Calculated properties

(100) tetragonal In2AlPAs2 surface (I-4m2, #119), 6.2-Å-thick slab; hybrid DFT (HSE06); calculated E_gap 1.01 eV
(0001) hexagonal Fe3As surface (P6_3/mmc, #194), 10.5-Å-thick slab; DFT (LDA); calculated E_gap 0.00 eV
(010) monoclinic lanthanum yttrium sulfide surface (P2_1/m, #11), 11.9-Å-thick slab; hybrid DFT (HSE06); calculated E_gap 2.35 eV
Cu2Zn3 (Fdd2); hybrid DFT (HSE06); calculated E_gap 0.00 eV
monoclinic Pb3S2Se (C2/c, #15); DFT (PBEsol); calculated E_gap 0.18 eV
(010) orthorhombic Be2CdSe3 surface (Fdd2, #43), 5.8-Å-thick slab; hybrid DFT (HSE06); calculated E_gap 3.15 eV
tetragonal TiTaSb (I4/mmm, #139); DFT (LDA); calculated E_gap 0.00 eV
(010) monoclinic NbPtGe surface (P2_1/m, #11), 5.8-Å-thick slab; r²SCAN+SOC; calculated E_gap 0.00 eV [lab value: bulk NbPtGe (Pnma): band gap 0 eV (metallic, no gap)]
(100) tetragonal Sn4PSe3 surface (I4/mmm, #139), 8.7-Å-thick slab; DFT (PBEsol); calculated E_gap 0.00 eV
(110) tetragonal Hf3RuZn2 surface (P4/mmm, #123), 6.9-Å-thick slab; DFT (r2SCAN); calculated E_gap 0.00 eV
monoclinic CuNi3Sn2Sb (Cm, #8); PBEsol+DMFT; calculated E_gap 0.00 eV
orthorhombic Ti6NbBi (Amm2, #38); DFT (LDA); calculated E_gap 0.00 eV
hexagonal InSn (P-6m2, #187); HSE12; calculated E_gap 0.00 eV [lab value: InSn (phase not stated): band gap 0 eV (a metal, no gap)]
cubic NbMo (Fd-3m, #227); DFT (r2SCAN); calculated E_gap 0.00 eV
(11-20) rhombohedral Ta2RuCoSi2 surface (R-3m, #166), 3.9-Å-thick slab; HISS+SOC; calculated E_gap 0.00 eV
PdCuZnAl, (110) film, about 11 Å thick, with Ga for the outermost Al; DFT (r2SCAN); calculated E_gap 0.00 eV
orthorhombic Sc2Se2Te (Immm, #71); hybrid DFT (HSE06); calculated E_gap 1.45 eV
(110) tetragonal Sc5FeZn4 surface (P4/mmm, #123), 9.1-Å-thick slab; hybrid DFT (HSE06); calculated E_gap 0.00 eV
Ca4Sb2N, (100) film, about 10 Å thick (on the ordered crystal's own axes); DFT (r2SCAN); calculated E_gap 0.00 eV
Sc2TaNbPd12 (I4/mmm); SCAN; calculated E_gap 0.00 eV
(11-20) hexagonal SrPdTe surface (P-6m2, #187), 9.2-Å-thick slab; sX-LDA; calculated E_gap 1.01 eV
(11-20) rhombohedral Sc2SbS surface (R3m, #160), 3.7-Å-thick slab; mBEEF; calculated E_gap 0.00 eV
(010) orthorhombic La3Ni2Ge2 surface (Immm, #71), 8.6-Å-thick slab; HISS; calculated E_gap 0.00 eV
(100) tetragonal Pb3Sn2S4Se surface (I4mm, #107), 8.3-Å-thick slab; DFT (r2SCAN); calculated E_gap 1.04 eV
rhombohedral Zr6AlO (R-3, #148); LAK; calculated E_gap 0.00 eV
RhPd, (11-20) film, about 10 Å thick, with Pt for the outermost Pd; hybrid DFT (HSE06); calculated E_gap 0.00 eV
(11-20) rhombohedral NiCu3Al3 surface (R3m, #160), 5.4-Å-thick slab; HSEsol; calculated E_gap 0.00 eV
Cu2HgSiS3Se (Cm), (010) surface, 7.8 Å film; hybrid DFT (HSE06); calculated E_gap 2.20 eV
(001) cubic W4AlSe8 surface (F-43m, #216), 15.2-Å-thick slab; DFT (r2SCAN); calculated E_gap 0.00 eV
rhombohedral AsP3 (R3, #146); DFT (r2SCAN); calculated E_gap 1.30 eV
Hf2Co2In, (100) slab, thickness ≈ 7 Å, indices referred to the ordered cell, Ir substituted for the outermost Co; hybrid DFT (HSE06); calculated E_gap 0.00 eV
orthorhombic Cs2LiAgBr2Cl2 (Pmm2, #25); M11; calculated E_gap 8.63 eV